Simulation summary

With HSEsol, we obtain for Cs₁₂Ag₆Bi₅ICl₃₆ (space group C2/m, #12) a volume of 30.9 Å³ per atom. Calculations on a (201̄)-oriented surface of Pt₄BeGe₂Si (space group P2₁, #4) with DFT (PBEsol) yield a work function of 4.88 eV. With r2SCAN meta-GGA, we obtain for the (10-11) surface of Ge24PN31 (space group R3m) a surface energy of 1.16 J/m². Calculations on Ba₆Pt₂Se (space group C2/m, #12) with r2SCAN+rVV10 yield a density of 5.14 g/cm³, an energy above competing phases of 73 meV/atom, a cohesive energy of 4.06 eV/atom and a states at Fermi level of 0.73 per eV per atom. Calculations on Cs₂Li₆Sb₂Te (space group R3̄m, #166) with r2SCAN+rVV10 yield a density of 3.60 g/cm³, an energy above competing phases of 105 meV/atom and a cohesive energy of 2.53 eV/atom. With r2SCAN+rVV10, we obtain for zinc blende LiBr a net magnetic moment of 0.00 μB per atom. Calculations on KTiO₂(OH)·H₂O (space group P1, #1) with HSE06 hybrid DFT yield a formation energy of -1.90 eV per atom. With r2SCAN meta-GGA, we obtain for Ta₂ReFeAl₂ (space group Cmcm, #63) a spin polarisation of the current, negative for the minority spin of -3 %, a lowest plasma frequency of any direction of 2.56 eV, a highest plasma frequency of any direction of 3.74 eV, a resistivity times mean free path of 17.1 10⁻¹⁶ Ω m², a resistivity times mean free path, along the best axis of 12.3 10⁻¹⁶ Ω m² and a resistivity times mean free path, along the worst axis of 22.4 10⁻¹⁶ Ω m². Calculations on a (101)-oriented surface of TiRe₂FeAl₂ (space group C2/m, #12) with r2SCAN meta-GGA yield a surface energy of 2.48 J/m². Calculations on CeSbSe (space group P4/nmm) with r2SCAN meta-GGA yield a formation energy of -1.62 eV per atom. In the lab, MoSi2 (I4/mmm) shows a volume of 13.42 Å³/atom (diffraction). Calculations on beta-MoSi2 (space group P6222) (no spin) with r2SCAN meta-GGA yield a volume of 13.3 Å³ per atom. With r2SCAN meta-GGA, we obtain for CsZr₆O₆N₃ (space group P3̄1m, #162) a volume of 16.8 Å³ per atom. Calculations on Nb3C2 (space group R-3c) with r2SCAN meta-GGA yield a formation energy of -0.61 eV per atom. With r2SCANh, we obtain for Ag₁₅Cd₈GaGe₈S₃₂ (space group P1, #1) a formation energy of -0.47 eV per atom. Calculations on YB₃O₆ (space group P1, #1) with r2SCAN meta-GGA yield a share of the equilibrium shape on its main form of face of 31 %. With r2SCAN meta-GGA, we obtain for a (321)-oriented surface of NiZn₄ (space group Im3̄m, #229) (NSP calculation) a surface energy of 1.11 J/m². With r2SCAN meta-GGA, we obtain for Y₂PtSb₂ (space group R3m, #160) a net magnetic moment of 0.00 μB per atom. With r2SCAN meta-GGA, we obtain for Ti₅N₆ (space group Cmmm, #65) a volume of 10.0 Å³ per atom. With r2SCAN meta-GGA, we obtain for Pt₂Nb₁₁N₁₀ (space group R3m, #160) a net magnetic moment of 0.00 μB per atom. Calculations on Mg₁₂Ni₂₃VO₃₆ (space group Amm2, #38) with r2SCAN+U yield a volume of 9.2 Å³ per atom. With HSE06 hybrid DFT, we obtain for BiIn2O2F5 (space group Cmc21) a theoretical band gap of 3.42 eV. With r2SCAN+rVV10, we obtain for K₂Sc₄SnS₈ (space group C2/m, #12) a theoretical least direct gap of 1.37 eV. With r2SCAN meta-GGA, we obtain for a (101)-oriented surface of MgCoGa₂ (space group Pnma, #62) (NSP calculation) a work function of 3.44 eV. With r2SCAN+U, we obtain for HgMn₃O₇ (space group P1̄, #2) a shear modulus of 36 GPa and a Young's modulus of 97 GPa.